DFT results

With hybrid DFT (HSE06), we obtain for hexagonal Hg2BaF6 (#174) a calculated lowest direct bandgap of 4.12 eV. With hybrid DFT (HSE06), we obtain for monoclinic Lu2TaO6H (#7) a calculated lowest direct bandgap of 5.78 eV, a volumetric mass density of 9.09 g/cc and a formation energy with respect to competing phases of 45 meV atom⁻¹. Calculations on cubic indium oxychloride (#198) with HSEsol yield a calculated lowest direct bandgap of 2.85 eV, a volumetric mass density of 5.80 g/cc and a formation energy with respect to competing phases of 150 meV atom⁻¹. When InOCl (Pmmn) is measured, the density is 4.64 g/cm³. With hybrid DFT (HSE06), we obtain for monoclinic AuCsSe3 (#15) a calculated lowest direct bandgap of 2.03 eV. With hybrid DFT (HSE06), we obtain for HP-bismuth oxide (#159) a calculated lowest direct bandgap of 2.60 eV. In experiments on Bi2O3 (β, tetragonal, P-421c), the band gap is 2.58 eV. Calculations on MgGaSe2Br (I-42d) with hybrid DFT (HSE06) yield a calculated lowest direct bandgap of 2.78 eV. With DFT (r2SCAN), we obtain for tetragonal antimony trioxide (#92) a calculated lowest direct bandgap of 3.56 eV. As measured, Sb2O3 (Pccn) has an optical gap of 3.32 eV (taking the transition as direct, at an unstated temperature, by diffuse reflectance, on a powder). Calculations on triclinic TlC4F (#1) with DFT (r2SCAN) yield a calculated lowest direct bandgap of 0.11 eV. With hybrid DFT (HSE06), we obtain for TlTaO4 (I41/a) a calculated lowest direct bandgap of 3.27 eV, a volumetric mass density of 10.21 g/cc and a formation energy with respect to competing phases of 110 meV atom⁻¹. With DFT (PBE), we obtain for monoclinic NiTm2SiO6 (#14) (remark: 4f levels left out) a calculated lowest direct bandgap of 1.54 eV. With DFT (PBE), we obtain for NaBa2ReO6 (C2/m) a calculated lowest direct bandgap of 2.16 eV. With r²SCAN+U+rVV10, we obtain for orthorhombic vanadium(II) fluoride (#60) a calculated lowest direct bandgap of 2.67 eV. With r²SCANh, we obtain for hexagonal molybdenum trichloride (#193) a calculated lowest direct bandgap of 3.06 eV and a volumetric mass density of 3.11 g/cc. Experiment gives MoCl3 (α, C2/m) a density of 3.74 g/cm³. Calculations on ilmenite AgSbO3 (R-3) with r²SCANh yield a calculated lowest direct bandgap of 1.65 eV, a calculated electronic band gap Eg with SOC included of 1.58 eV, a volumetric mass density of 6.72 g/cc and a formation energy with respect to competing phases of 25 meV atom⁻¹. As measured, it has a band gap of 2.5 eV (ilmenite, ceramic, 300 K, spectroscopic ellipsometry). As measured, AgSbO3 (Fd-3m) has a band gap of 2.3 eV (powder, spectroscopic ellipsometry). With hybrid DFT (HSE06), we obtain for cubic rubidium hexafluorobismuthate (#225) a calculated lowest direct bandgap of 5.92 eV and a volumetric mass density of 3.04 g/cc. With hybrid DFT (HSE06), we obtain for orthorhombic CuRbO2 (#47) a calculated lowest direct bandgap of 2.88 eV. Calculations on monoclinic CuSi4P3 (#9) with hybrid DFT (HSE06) yield a calculated lowest direct bandgap of 0.83 eV. Calculations on monoclinic CuB2PS6 (#5) with HSEsol yield a calculated lowest direct bandgap of 2.77 eV and a volumetric mass density of 3.17 g/cc. With hybrid DFT (HSE06), we obtain for monoclinic HgBiOBr2 (#12) a calculated lowest direct bandgap of 2.89 eV. With hybrid DFT (HSE06), we obtain for orthorhombic potassium permanganate (#62) a calculated lowest direct bandgap of 3.35 eV. With r²SCAN+rVV10, we obtain for Na2Hf(OH)6 (R-3) a calculated lowest direct bandgap of 5.34 eV. Calculations on CrO2Cl2 (Fmm2) with DFT (PBE) yield a calculated lowest direct bandgap of 2.27 eV. Calculations on hexagonal Lu3LaO6 (#176) with r²SCANh yield a calculated lowest direct bandgap of 4.95 eV and a volumetric mass density of 8.30 g/cc. Calculations on post-aragonite CaCO3 (Pmmn) with hybrid DFT (HSE06) yield a calculated lowest direct bandgap of 6.47 eV.